- ZrTa3Si4 (No. 25): PBEsol density of states within about 0.2 eV of the Fermi level 0.461 states/eV per atom
- LaBiN2Br2 (No. 25): rVV10 calculated band gap 0.00 eV
- MgZnSn2O6 (No. 146), +3% (11-20) biaxial strain: PBE volume 12.3 Å³/atom
- rock-salt SnSe (Fm-3m): PBE volume 27.7 Å³/atom [lab value: volume 27.27 Å³/atom (diffraction)]
- ordered Sn0.5Si0.5O2 (No. 69): MACE-MPA-0 (machine-learned potential) (remark: without LO-TO splitting) highest zone-center phonon 1069 cm-1
- CdSnI4, free-standing 2D crystal: SCAN calculated smallest direct gap 2.432 eV
- RuAg4 (No. 2): r2SCAN (remark: not the ground state) density of states within about 0.4 eV of the Fermi level 0.545 states/eV per atom, largest spin moment on one atom 1.638 μB
- LaSnScTiO6 (No. 216), at the lattice parameters of LaSnAlTiO6: PBE mean distance to the nearest neighbour 2.070 Å, mean distance from the Sc site to its 6 nearest neighbours 1.987 Å
- ordered Hf0.75Zr0.25O2 (No. 111): PBE formation energy -3.53 eV/atom
- Al3P2As (No. 156), -3.6% (0001) biaxial strain: GFN1-xTB (tight binding) volume 20.4 Å³/atom
- Cd5Hg2SeTe6 (No. 44), (001) in-plane biaxial strain of +3%, no out-of-plane cell relaxation: PBE calculated band gap 0.00 eV
- ordered Ge0.5Si0.5O2 (No. 65), -2% uniaxial strain parallel to [001]: PBE calculated smallest direct gap 3.160 eV
- ordered Hf0.5Zr0.5S2 (No. 125): PBE (remark: doubtful) hole mass (harmonic mean over directions) 0.343 m_e
- Ni2PCl (P-4m2), +1% biaxial strain in the (001) plane: MACE-MPA-0 (machine-learned potential) (remark: without LO-TO splitting) highest zone-center phonon 360 cm-1
- Cr3Si (Fm-3m), +3% biaxial strain in the (110) plane: MS2 (remark: doubtful) density of states within about 0.2 eV of the Fermi level 0.431 states/eV per atom, mean Fermi velocity 3.046 10⁵ m/s, spin polarisation near the Fermi level -97.12 %, largest spin moment on one atom 1.730 μB, energy relative to the unstrained cell 25.21 meV/atom, mean in-plane stress, positive in tension 10.99 GPa
- gallium(II) telluride, free-standing 2D crystal, +2.4% in-plane biaxial strain: LDA (remark: doubtful) electron effective mass 0.27 m_e
- Ge3Si3N8 (C2): LDA bulk modulus 239 GPa
- delta-AuSn (P63/mmc): WC density of states within about 0.2 eV of the Fermi level 0.323 states/eV per atom, mean Fermi velocity 11.60 10⁵ m/s
- Pb6C5Ge (No. 156): rev-vdW-DF2 volume 20.9 Å³/atom
- SnO (Cmce): HSE06@PBE calculated smallest direct gap 2.397 eV [lab value: SnO (P4/nmm): smallest direct gap 2.27 eV]
- CsRbAgAsCl6 (F-43m): PBEsol electron effective mass 0.33 m_e
- In5GaN6 (No. 156): r2SCAN lattice constant a 3.491 Å, lattice constant c 16.99 Å, density 6.741 g/cm³, mean distance to the nearest neighbour 2.105 Å
- Ca3Mn2O5 (Immm): PBE+U magnetic moment 0.83 μB/atom
- Li2FeCoP2 (P-4m2), -0.5% biaxial strain in the (001) plane: PBE volume 13.0 Å³/atom